Calculations on the Ca2Cu2Si (114) surface [I4/mmm] with r2SCAN meta-GGA yield a specific surface energy of 0.43 J/m².

With r2SCANh, we obtain for LiCu7Mo3O16(ClO4) [Pm] a density of 4.36 g/cc and an energy relative to competing phases of 73 meV per atom.

With HSE06 hybrid DFT, we obtain for CaCrTeO6 [P-31c] a theoretical min. direct gap of 2.84 eV and a theoretical energy gap including spin-orbit interaction of 2.78 eV.

Calculations on Ag4In4(TeO4)(SO4)7 [Cm] with HSE06 hybrid DFT yield a theoretical energy gap including spin-orbit interaction of 3.53 eV, a density of 4.08 g/cc and an energy relative to competing phases of 24 meV per atom.

With DFT (PBEsol), we obtain for Na2GeO3 [P31] a modulus of rigidity (G) of 18 GPa and a Young's modulus E of 49 GPa.

With r2SCAN+rVV10, we obtain for MgHgSn2P2 [P-3m1] a ΔE_f of -0.22 eV/atom.

Calculations on Na3Dy4Cu24AuO32 [Im-3] with r2SCAN+U (remark: 4f moments left out) yield a max. atomic moment of 0.60 μ_B, a magnetization of 0.00 T and an energy of the lowest non-ferromagnetic order relative to the ferromagnetic state of -66 meV per magnetic atom.

Calculations on LuScCl6 [R-3] with HSE06 hybrid DFT yield a theoretical band gap E_g of 5.12 eV.

Calculations on SrCuSF [P4/nmm] with r2SCAN meta-GGA yield a density of 5.02 g/cc, an energy relative to competing phases of -17 meV per atom and a cohesive energy of 4.68 eV/atom.

Calculations on Cu7Sn6 [R32] with r2SCAN meta-GGA yield a volume of 17.8 Å^3/atom.

Calculations on a (110) slab of germanium disulphide (GeS2) [I4_1/a] with r2SCAN meta-GGA yield an IP of 6.69 eV.

With r2SCAN meta-GGA, we obtain for Ag7V8O24 [C2] (remark: the magnetic order is undecided) a magnetization M of 0.03 μB per atom.

With r2SCAN meta-GGA, we obtain for the MgPdTeO6 (210) surface [P4_2nm] (remark: may be polar) a specific surface energy of 1.50 J/m².

Calculations on Hf6Pd16Al7 [Fm-3m] with r2SCAN meta-GGA yield a volume of 15.9 Å^3/atom.

With DFT (PBEsol), we obtain for the HfZr2N3 (001) surface [I4/mmm] a specific surface energy of 1.62 J/m².

Calculations on the BaSrRhTaO6 (111) surface [F-43m] with r2SCAN meta-GGA yield a specific surface energy of 1.67 J/m².

Calculations on silver tungsten oxide (Ag2WO4) [Pnnm] with HSE06 hybrid DFT yield a theoretical min. direct gap of 2.92 eV. Experimentally, Ag2WO4 (Fd-3m) has a band gap of 3.21 eV (powder, diffuse reflectance).

With HSE06 hybrid DFT, we obtain for Sr3Cu2F12 [Ia-3d] a theoretical min. direct gap of 4.21 eV.

With r2SCAN meta-GGA, we obtain for Ni3IrPt2 [C2/m] a max. atomic moment of 1.01 μ_B, a magnetization of 0.50 T, an abs(P(E_F)) of 39 % and an energy of the lowest non-ferromagnetic order relative to the ferromagnetic state of 44 meV per magnetic atom.

Calculations on Th3Sc3Hf4Pt7Au3Pb7Sn3 [R3m] with r2SCAN+rVV10 yield a theoretical band gap E_g of 0.49 eV.

Calculations on a (211) slab of magnesium thioindate (MgIn2S4) [Fd-3m] with r2SCAN+rVV10 yield a specific surface energy of 0.76 J/m².

Calculations on L11 PtAg [R-3m] with DFT (PBEsol) yield a magnetization M of 0.00 μB per atom.

With r2SCAN meta-GGA, we obtain for RuOsSi2 [Fm-3m] a volume of 12.5 Å^3/atom.

With HSEsol, we obtain for Mg8TiCd8Sn15P32 [P-4] a ΔE_f of -0.27 eV/atom.